GGA-PBEsol predicts that wurtzite GaN (P63mc) has a single-crystal elastic constant C33 of 383.9 GPa, a single-crystal elastic constant C44 of 91.16 GPa, a νH of 0.263, an empirical Vickers hardness estimate of 16.14 GPa, a longitudinal sound speed in the polycrystalline material of 7.377 km/s and a transverse acoustic velocity vT in polycrystalline form of 4.182 km/s. As measured, it has a C33 of 400 GPa (298 K), a C44 of 105 GPa (single crystal, 300 K), a Poisson's ratio of 0.18 (single crystal, 298 K), a Knoop hardness of 10.8 GPa (wurtzite, 300 K), a longitudinal speed of sound of 7.8 km/s (from the single-crystal elastic constants) and a transverse speed of sound of 4.444 km/s (single crystal, average of measured single-crystal elastic constants).
GGA-PBEsol predicts that CdZn2S2Se (I-4m2) has a single-crystal elastic constant C33 of 90.71 GPa, a single-crystal elastic constant C44 of 33.68 GPa, a νH of 0.335, a longitudinal sound speed in the polycrystalline material of 4.584 km/s, a transverse acoustic velocity vT in polycrystalline form of 2.281 km/s and a θD from elastic constants of 271.8 K.
GGA-PBEsol predicts that layered lithium cobaltate (R-3m, No. 166) has a single-crystal elastic constant C33 of 225.6 GPa, a single-crystal elastic constant C44 of 62.97 GPa, a νH of 0.260, a longitudinal sound speed in the polycrystalline material of 7.424 km/s, a transverse acoustic velocity vT in polycrystalline form of 4.230 km/s and a θD from elastic constants of 703.0 K. Measurements on it find a Poisson's ratio of 0.24 (pulse-echo ultrasound), a longitudinal speed of sound of 6.96 km/s (roughly, at 95% of full density, by pulse-echo ultrasound, on a textured polycrystal) and a transverse speed of sound of 4.088 km/s (polycrystal, 95% dense, ultrasonic pulse-echo).
GGA-PBEsol predicts that B3N2P (I-4m2) has a single-crystal elastic constant C33 of 567.7 GPa, a single-crystal elastic constant C44 of 293.0 GPa, a νH of 0.147, an empirical Vickers hardness estimate of 38.18 GPa, a longitudinal sound speed in the polycrystalline material of 13.55 km/s and a transverse acoustic velocity vT in polycrystalline form of 8.713 km/s.
GGA-PBEsol gives AlB2-type yttrium diboride a single-crystal elastic constant C33 of 350.3 GPa, a single-crystal elastic constant C44 of 171.8 GPa, a νH of 0.146, a longitudinal sound speed in the polycrystalline material of 8.640 km/s, a transverse acoustic velocity vT in polycrystalline form of 5.561 km/s and a θD from elastic constants of 797.9 K.
GGA-PBEsol predicts that hexagonal delafossite ScCuO2 has a single-crystal elastic constant C33 of 390.3 GPa, a single-crystal elastic constant C44 of 18.80 GPa, a νH of 0.359, a longitudinal sound speed in the polycrystalline material of 6.743 km/s, a transverse acoustic velocity vT in polycrystalline form of 3.161 km/s and a θD from elastic constants of 455.2 K.
GGA-PBEsol predicts that SiC (carborundum) (P3m1, No. 156) (ε_biax = -1.5% in the (0001) plane) has a single-crystal elastic constant C33 of 526.0 GPa, a single-crystal elastic constant C44 of 128.0 GPa, an energy difference ΔE with respect to the unstrained lattice of 8.927 meV/atom, an average in-plane normal stress (+ tensile, − compressive) of -8.856 GPa, a νH of 0.200 and a longitudinal sound speed in the polycrystalline material of 11.96 km/s. Measurements on unstrained SiC (phase not stated) find a Poisson's ratio of 0.16 (ceramic, hot-pressed) and a longitudinal speed of sound of 11800 m/s (ceramic, 1.8% porosity).
GGA-PBEsol predicts that O3-NaRhO2 has a single-crystal elastic constant C33 of 163.0 GPa, a single-crystal elastic constant C44 of 57.62 GPa, a νH of 0.270, a longitudinal sound speed in the polycrystalline material of 6.046 km/s, a transverse acoustic velocity vT in polycrystalline form of 3.395 km/s and a θD from elastic constants of 510.2 K.